NaTl-type LiZn in Fd-3m was studied in r2SCAN meta-GGA, where its B_0 equals 48 GPa.

FeTe2 in Pa-3, #205 was studied in r2SCAN meta-GGA, where its B_0 equals 36 GPa.

Within r2SCAN meta-GGA, NaCu4P2 in R-3m, #166 is found to have a B_0 of 73 GPa.

CeRu4P12 in Im-3 was studied in r2SCAN meta-GGA, where its B_0 equals 174 GPa.

cubic ScF3 was studied in r2SCAN meta-GGA, where its B_0 equals 99 GPa. In experiments on it, the bulk modulus is 60 GPa (powder, high-pressure diffraction in silicone oil).

LaBi in Fm-3m was studied in r²SCAN+rVV10, where its B_0 equals 53 GPa. When LaBi (Fm-3m) is measured, the bulk modulus is 52 GPa (rock salt (B1), powder, high-pressure synchrotron XRD).

FrUTaO6 in Pnma was studied in r2SCAN meta-GGA, where its B_0 equals 83 GPa.

Within r²SCAN+rVV10, Rb3(PF6)2I in R-3c is found to have a B_0 of 18 GPa.

VO2F in Cc, #9 was studied in r2SCAN meta-GGA, where its B_0 equals 32 GPa.

Within r2SCAN meta-GGA, NaLi2TaS4 in I-42m, #121 is found to have a B_0 of 28 GPa.

Within r2SCAN meta-GGA, CaLa4Ti4O15 in P-3c1, #165 is found to have a B_0 of 171 GPa.

Na2RuONBr5 in Pmn21, #31 (no spin) was studied in r²SCAN+rVV10, where its B_0 equals 16 GPa.